First-principles data

| crystal | symmetry | case | theory | remark | result | measured |
|---|---|---|---|---|---|---|
| LiNi2FeO4 | I-4m2 | - | r2SCAN+U | - | energy of formation -1.56 eV per atom | - |
| cubic MgO2 | - | - | r2SCAN+rVV10 | - | volume 9.3 Å³ per atom | - |
| Pd2HgSb2 | P3m1 | nonmagnetic calculation | r2SCAN+rVV10 | - | volume 21.7 Å³ per atom | - |
| Zr5Cr5P5H3 | Pmmn | double counting: fixed, kelvin: 600 | PBEsol+DMFT at 600 K with a fixed double counting, paramagnetic | - | paramagnet's gap by DMFT 0.0 eV; mass enhancement by DMFT 2.2; electronic heat capacity coefficient γ by DMFT, per formula unit 104.1 mJ/(mol K²); paramagnet's largest lasting local moment along one axis by DMFT 1.3 μB; largest instantaneous local moment along one axis by DMFT 2.34 μB | - |
| γ-CuBr | F-43m | - | HSE06 | - | calculated band gap 2.19 eV | band gap 2.94 eV (cubic, 293 K) |
| TiNi4Si | Cmmm | - | r2SCAN | - | bulk modulus 208 GPa | - |
| Pb2Mg(BO3)2 | R-3m | - | r2SCAN | - | electronic permittivity by r2SCAN 4.81 | - |
| MgBe2F6 | I-42m | - | PBE | - | volume 22.0 Å³ per atom | - |
| Li2CrTiO4 | Imma | - | r2SCAN+rVV10 | - | energy of formation -2.66 eV per atom | - |
| Ba3Ti2Tc2O11 | P2/m | - | r2SCAN+U | - | energy of formation -2.85 eV per atom | - |
| Ti2NiAl3 | P63/mmc | - | PBE | - | largest atomic moment 0.56 μB; magnetisation 0.20 T; size of the spin polarisation at Fermi level 33 %; lead of parallel spins over the best other order 5 meV per magnetic atom | - |
| K2Li3InS4 | P4_2/mcm | - | PBE | - | net moment 0.00 μB per atom | - |
| LiPO3 | C2/c | - | DD-r2SCANH | - | excess of the least direct gap over the band gap by DD-r2SCANH 0.07 eV | - |
| Mn2Rh4AlSi | P4/mmm | - | r2SCAN | - | volume 13.3 Å³ per atom | - |
| Y2Zn2InH2 | P4bm | - | r2SCAN | - | volume 16.6 Å³ per atom | - |
| Rb9Mn2Te4Cl5 | I4/mmm | - | r2SCAN+rVV10 | - | largest atomic moment 4.29 μB; magnetisation 0.00 T; lead of parallel spins over the best other order -127 meV per magnetic atom | - |
| FePd2Au | P4/mmm | - | r2SCAN | - | largest atomic moment 3.58 μB; magnetisation 0.00 T; size of the spin polarisation at Fermi level 0.0 %; lead of parallel spins over the best other order -73 meV per magnetic atom | - |
| Cs2MgNiCl6 | P-3m1 | - | r2SCAN+rVV10 | - | net moment 0.00 μB per atom | - |
| CeAlF6 | R-3 | - | r2SCAN+U | - | energy of formation -4.12 eV per atom | - |
| ZnCr2O2Cl4 | C2/m | - | r2SCAN+rVV10 | the magnetic order is undecided | net moment 0.67 μB per atom | - |
| RbFe2F6 | Imma | - | r2SCAN | - | energy of formation -2.70 eV per atom | - |
| Sr2ZrTiO6 | I4/m | compare: mixture | PBEsol | - | volume in PBEsol 12.71 Å³ per atom; formation energy in PBEsol -3.302 eV per atom | - |
| FeF3 | R32 | - | r2SCAN+U | - | volume 14.5 Å³ per atom | FeF3 (R-3c): volume 12.98 Å³/atom (diffraction) |
| scheelite-type KTcO4 | - | - | r2SCAN | - | volume 16.8 Å³ per atom | volume 16.99 Å³/atom (diffraction) |